Task: estimate the r2SCAN result for Mn3CsO6 (Cm).
Answer: enthalpy of formation -2.08 eV/atom

Q: What does r2SCAN give for LiAlGe (F-43m)?
A: The enthalpy of formation is -0.36 eV/atom.

Task: estimate the HSE06 result for CdNa2SiS4 (Pmn21).
Answer: enthalpy of formation -1.01 eV/atom

Q: What does r²SCAN+U+rVV10 give for MnCoO2 (Pna21)?
A: The enthalpy of formation is -1.56 eV/atom.

Q: What does r2SCAN give for Li2SrTa2O7 (Cmcm)?
A: The enthalpy of formation is -3.05 eV/atom.

Task: estimate the PBE result for AlB2-type YB2 (P6/mmm).
Answer: enthalpy of formation -0.58 eV/atom

Q: What does r2SCAN give for Al5Sc4La (R-3m) (no spin)?
A: The enthalpy of formation is -0.40 eV/atom.

Task: estimate the PBE result for Ta2CaO6 (C2/c).
Answer: enthalpy of formation -2.93 eV/atom

Q: What does r²SCAN+rVV10 give for PdBiO2I (Cmcm)?
A: The enthalpy of formation is -0.75 eV/atom.

Q: What does r²SCAN+rVV10 give for ordered RbNa0.5Li0.5Te (P4/nmm)?
A: The enthalpy of formation is -1.23 eV/atom.

Q: What does r²SCAN+rVV10 give for Zr3Cd (Pm-3m)?
A: The enthalpy of formation is -0.09 eV/atom.

Q: What does HSEsol give for BiOBr (P213)?
A: The enthalpy of formation is -0.94 eV/atom.
As measured, BiOBr (P4/nmm) has a formation enthalpy of -297 kJ/mol, or -1.03 eV/atom.

Task: estimate the r²SCAN+rVV10 result for NiBr2 (Pnnm) (no spin).
Answer: enthalpy of formation -0.37 eV/atom
When NiBr2 (R-3m) is measured, the formation enthalpy is -212.1 kJ/mol (298.15 K).

Q: What does r2SCAN give for Pt2YLu2 (Pnma)?
A: The enthalpy of formation is -1.14 eV/atom.

Q: What does r2SCAN give for Li5BiO4 (P-1)?
A: The enthalpy of formation is -1.81 eV/atom.

Q: What does PBE give for InPd3 (P63/mmc)?
A: The enthalpy of formation is -0.43 eV/atom.
When InPd3 (I4/mmm) is measured, the formation enthalpy is -212.6 kJ/mol (powder, 320 K, liquid-tin solution calorimetry).

Q: What does r2SCAN give for Zr2Mg3N4 (R-3m)?
A: The enthalpy of formation is -1.16 eV/atom.

Task: estimate the r²SCAN+rVV10 result for Bi2LaNa3 (I-42d).
Answer: enthalpy of formation -0.67 eV/atom

Q: What does PBE give for Mn3Ni6Se4S4 (R3m)?
A: The enthalpy of formation is -0.39 eV/atom.

Q: What does r2SCAN give for LiUO3 (Cmcm)?
A: The enthalpy of formation is -3.08 eV/atom.
Measurements on LiUO3 (R3c) find a formation enthalpy of -1522.3 kJ/mol (298.15 K).

Q: What does PBE give for Ni5Sb2 (C2/m)?
A: The enthalpy of formation is -0.15 eV/atom.
Measurements on Ni5Sb2 (β') find a formation enthalpy of -153 kJ/mol, or -0.226 eV/atom.

Task: estimate the r²SCAN+U result for NiCl3O2 (Pc).
Answer: enthalpy of formation -0.45 eV/atom

Q: What does r2SCAN give for HfTlCsO3 (Cmcm)?
A: The enthalpy of formation is -2.44 eV/atom.

Task: estimate the r²SCAN+U result for KCoAsO4 (P63).
Answer: enthalpy of formation -1.66 eV/atom

Q: What does r2SCAN give for CuNi4Sr (P-6m2)?
A: The enthalpy of formation is 0.00 eV/atom.

Task: estimate the r²SCAN+rVV10 result for CoTl2LiCl6 (Fm-3m).
Answer: enthalpy of formation -1.28 eV/atom

Q: What does r2SCAN give for K3NiO2 (I4/mmm)?
A: The enthalpy of formation is -1.15 eV/atom.

Task: estimate the PBE result for half-Heusler BiPdY (F-43m).
Answer: enthalpy of formation -0.95 eV/atom

Q: What does r2SCAN give for MoBO3 (R-3c)?
A: The enthalpy of formation is -2.17 eV/atom.

Q: What does r2SCAN give for ZnTmCsTe3 (Cmcm)?
A: The enthalpy of formation is -1.30 eV/atom.

Task: estimate the r2SCAN result for Cu3ScSe3 (C2/m) (no spin).
Answer: enthalpy of formation -0.76 eV/atom

Q: What does r2SCAN give for OsLiO3 (Pnna)?
A: The enthalpy of formation is -1.50 eV/atom.